Calculated properties

formula, symmetry, method, result, measured
BiCd2Te4, R-3m, r²SCAN+rVV10, net magnetic moment 0.00 μB/atom, -
LaWN3, Pna21, HSE, calculated band gap 1.51 eV, LaWN3 (R3c): band gap 1.2 eV (powder)